First-principles data

[PBE] FeEr2B2 (P42/mnm, #136): E_form = -0.11 eV atom⁻¹
[LDA] Cu2RbKO3 (R-3m, #166): E_form = -0.90 eV atom⁻¹
[revTPSS] InAl3O6 (R3): E_form = -2.67 eV atom⁻¹
[LDA] CoMnS (F-43m, #216): E_form = -0.20 eV atom⁻¹
[PBEsol] PbAgPtMn (P-43m, #215): E_form = 0.13 eV atom⁻¹
[LDA] ZnHgS2 (P-6m2, #187): E_form = -0.42 eV atom⁻¹
[PBE+U] CrLi2Cs2O4 (P-1, #2): E_form = -2.03 eV atom⁻¹
[PBE+U] Mn3KRb2F9 (P63/mmc, #194): E_form = -3.01 eV atom⁻¹
[PBEsol] AlCuIr (P3m1, #156): E_form = -0.21 eV atom⁻¹
[rev-vdW-DF2] MgSnO2 (Aem2, #39): E_form = -2.02 eV atom⁻¹
[r2SCAN] TiHfN (Pmn21, #31) (remark: doubtful: it includes the strain energy of another functional's geometry): E_form = -1.41 eV atom⁻¹
[PBE] Mn6SnBi (P-6m2): E_form = 0.26 eV atom⁻¹
[PBEsol] Al2TaSc (Pmn21, #31): E_form = -0.15 eV atom⁻¹
[revPBE] Co3PdSi8 (Pmmm) (remark: doubtful: it includes the strain energy of another functional's geometry): E_form = -0.35 eV atom⁻¹
[rev-vdW-DF2] Hf2SSe3 (P3m1, #156): E_form = -1.50 eV atom⁻¹
[r²SCAN+rVV10] PbGe (F-43m, #216): E_form = 0.26 eV atom⁻¹
[PBEsol] TiSiC2 (P3m1) (remark: doubtful: it includes the strain energy of another functional's geometry): E_form = -0.14 eV atom⁻¹
[LAK] ZnCo6GeC2 (P4/mmm, #123) (remark: doubtful: it includes the strain energy of another functional's geometry): E_form = 0.39 eV atom⁻¹
[r2SCAN] PtCoB (Fmmm, #69) (remark: doubtful: it includes the strain energy of another functional's geometry): E_form = 0.01 eV atom⁻¹
[PET-OMat-S (machine-learned potential)] GaY2P3 (P-6m2, #187): E_form = -0.87 eV atom⁻¹
[PBE] GaAuSe2 (P4/nmm, #129) (remark: doubtful: it includes the strain energy of another functional's geometry): E_form = -0.19 eV atom⁻¹
[SevenNet-0 (machine-learned potential)] CdRuPBi (R3m, #160) (remark: doubtful: it relaxed to a cell whose proportions differ from the given one's by over 8%): E_form = -0.05 eV atom⁻¹
[PBE] V2Hf3N5 (Immm, #71) (remark: doubtful: it includes the strain energy of another functional's geometry): E_form = -1.38 eV atom⁻¹
[r²SCAN+rVV10] BaPbZr2O6 (Pmm2): E_form = -3.21 eV atom⁻¹
[LAK] PtNi (P2, #3) (remark: doubtful: it includes the strain energy of another functional's geometry): E_form = -0.18 eV atom⁻¹; vs lab value: PtNi (P4/mmm): formation enthalpy -19 kJ/mol (298 K, calorimetry)
[MACE-MPA-0 (machine-learned potential)] Sc5BN6 (R32, #155): E_form = -1.52 eV atom⁻¹
[r2SCAN] Ga2ScN3 (P3m1, #156) (remark: doubtful: it includes the strain energy of another functional's geometry): E_form = -0.96 eV atom⁻¹
[PBE] MoCsH3 (Pm-3m, #221) (remark: doubtful: it includes the strain energy of another functional's geometry): E_form = 0.48 eV atom⁻¹
[LDA] Ga2TeSe (P63mc, #186): E_form = -0.40 eV atom⁻¹
[PBE] Ge5C7 (P3m1, #156): E_form = 0.76 eV atom⁻¹
[PBE] Co2FeMg (P4/mmm): E_form = 0.04 eV atom⁻¹
[rev-vdW-DF2] Al2Hf4CN (P-3m1, #164) (remark: doubtful: it includes the strain energy of another functional's geometry): E_form = -0.97 eV atom⁻¹